1. rhombohedral Sn$_2$ZrSe$_6$ (space group R$\bar{3}$), (0001) plane strained biaxially by -3.6%: rVV10 (remark: without LO-TO splitting) ω$_{max}$(Γ) 239 cm⁻¹
2. monoclinic Zn$_5$HgO$_6$ (space group C2/m): PBEsol (remark: without LO-TO splitting) ω$_{max}$(Γ) 498 cm⁻¹
3. hexagonal SrPt$_2$Hg$_3$ (space group P6/mmm), +3.38% [0001]/[11$\bar{2}$0] shear strain: MACE-MPA-0 (machine-learned potential) (remark: without LO-TO splitting) ω$_{max}$(Γ) 149 cm⁻¹
4. tetragonal HfPd$_2$Ag (space group I4/mmm), same cell size and shape as HfPd$_2$Cu: PBEsol (remark: without LO-TO splitting) ω$_{max}$(Γ) 215 cm⁻¹
5. monoclinic ordered Pb$_2$CdS$_{1.5}$Se$_{1.5}$ (space group C2/m), +2.25% strain along [010], no Poisson relaxation: r2SCAN (remark: without LO-TO splitting) ω$_{max}$(Γ) 203 cm⁻¹
6. tetragonal Fe$_2$Pd$_3$Zn (space group P4/mmm): r2SCAN (remark: without LO-TO splitting) ω$_{max}$(Γ) 246 cm⁻¹
7. CrB-type tantalum monoboride, [001] axis strained uniaxially by +1.5%: r2SCAN (remark: without LO-TO splitting) ω$_{max}$(Γ) 589 cm⁻¹
8. tetragonal TiCoPtGa (space group I$\bar{4}$m2), at 8 GPa: MACE-MPA-0 (machine-learned potential) (remark: without LO-TO splitting) ω$_{max}$(Γ) 258 cm⁻¹
9. orthorhombic HfNiPtPd (space group Pmmm): SevenNet-l3i5 (machine-learned potential) (remark: without LO-TO splitting) ω$_{max}$(Γ) 224 cm⁻¹
10. In5GaAs2Sb4 (space group C2): r2SCAN (remark: without LO-TO splitting) ω$_{max}$(Γ) 215 cm⁻¹
11. TiTaCSi (space group Pmm2): PET-MAD-S 1.6 (machine-learned potential) (remark: without LO-TO splitting) ω$_{max}$(Γ) 751 cm⁻¹
12. rhombohedral InBiTe$_2$ (space group R3m): r2SCAN (remark: without LO-TO splitting) ω$_{max}$(Γ) 123 cm⁻¹
13. orthorhombic ordered Hf$_{0.25}$Zr$_{0.75}$O$_2$ (space group C222): PBEsol (remark: without LO-TO splitting) ω$_{max}$(Γ) 785 cm⁻¹
14. PdSbAs (space group Pmn21), +1.6% biaxial strain in the (001) plane: optB88-vdW (remark: without LO-TO splitting) ω$_{max}$(Γ) 207 cm⁻¹
15. trigonal ordered Rb$_{0.5}$Cs$_{0.5}$CdAs (space group P$\bar{3}$m1): HSE06 (remark: without LO-TO splitting) ω$_{max}$(Γ) 190 cm⁻¹
16. hexagonal diamond elemental silicon (space group P6$_3$/mmc), (0001) plane strained biaxially by +0.75%: r2SCAN (remark: without LO-TO splitting) ω$_{max}$(Γ) 510 cm⁻¹ [experiment: unstrained Si (4-layer polytype, P63/mmc): highest zone-centre phonon = 516 cm⁻¹ (powder, Raman at room temperature)]
17. MoSi2-type Ti$_2$Pd: BEEF-vdW (remark: without LO-TO splitting) ω$_{max}$(Γ) 302 cm⁻¹
18. tetragonal ordered LaCuGe$_{0.5}$Si$_{0.5}$ (space group P4mm): PET-MAD-S 1.6 (machine-learned potential) (remark: without LO-TO splitting) ω$_{max}$(Γ) 223 cm⁻¹
19. Ta3Ge2Sn (space group P3m1): PET-OMat-S (machine-learned potential) (remark: without LO-TO splitting) ω$_{max}$(Γ) 216 cm⁻¹
20. monoclinic GaSc$_3$SeTe$_5$ (space group Pm): rVV10 (remark: without LO-TO splitting) ω$_{max}$(Γ) 248 cm⁻¹
21. tetragonal Rh$_5$Zn (space group P4/mmm), (001) plane strained biaxially by +1.6%: HSE06 (remark: without LO-TO splitting) ω$_{max}$(Γ) 234 cm⁻¹
22. hexagonal AuGaSSe (space group P6$_3$mc), same cell size and shape as InGaSSe: rVV10 (remark: without LO-TO splitting) ω$_{max}$(Γ) 269 cm⁻¹
23. orthorhombic Ir$_2$RhAl$_3$ (space group Cmmm): HSE06 (remark: without LO-TO splitting) ω$_{max}$(Γ) 373 cm⁻¹
24. tetragonal SrMgAl$_3$ (space group I$\bar{4}$m2): HSE06 (remark: without LO-TO splitting) ω$_{max}$(Γ) 354 cm⁻¹